At the r²SCAN level, YPtSb (yttrium platinum antimonide) (space group F-43m, #216) shows a volume per atom of 24 Å^3/atom. When it is measured, the volume is 23.05 Å³/atom (diffraction).
According to r2SCAN+rVV10, BiPr2Rb3S6 (space group C2/m, #12) has a volume per atom of 29 Å^3/atom.
At the r²SCAN level, LaAgW2O8 (silver lanthanum double tungstate) (space group P-1, #2) shows a volume per atom of 14 Å^3/atom.
At the r2SCAN+rVV10 level, C30H30HgN4 (space group P-1, #2) shows a volume per atom of 9 Å^3/atom.
At the r²SCAN level, CaLa2O6Ti (space group R-3, #148) shows a volume per atom of 14 Å^3/atom.
According to r2SCAN+U, Fe3NiO24P6V2 (space group P1, #1) has a volume per atom of 12 Å^3/atom.
According to r²SCAN, Al2CrW (space group P4mm, #99) has a volume per atom of 14 Å^3/atom.
At the r2SCAN+rVV10 level, C6H11I3N2 (space group P-1, #2) shows a volume per atom of 13 Å^3/atom. Measurements on it find a volume of 13.83 Å³/atom (100 K, diffraction).
At the r²SCAN level, Ge7Ir3Sr (space group R-3c, #167) shows a volume per atom of 17 Å^3/atom.
At the r²SCAN level, Heusler Pd2HfSn (space group Fm-3m) shows a volume per atom of 18 Å^3/atom.
According to r²SCAN, Cu3LuS3 (space group R-3, #148) has a volume per atom of 17 Å^3/atom.
At the r²SCAN level, Ge2MgRh5Y2 (space group P4/mbm, #127) shows a volume per atom of 17 Å^3/atom.
At the r²SCAN level, Co3La6Mg (space group Cmc21, #36) shows a volume per atom of 27 Å^3/atom.
At the r2SCAN+U level, Mo2O13P3 (space group P-1, #2) shows a volume per atom of 15 Å^3/atom.
According to r²SCAN, Na2O9P2U (space group Pna21, #33) has a volume per atom of 13 Å^3/atom. As measured, Na2O9P2U (Pna21) has a volume of 13.42 Å³/atom (diffraction).
At the r2SCAN+rVV10 level, C3H6BiI2NS2 (space group C2/c, #15) shows a volume per atom of 18 Å^3/atom. Experiment gives it a volume of 17.77 Å³/atom (100 K, diffraction).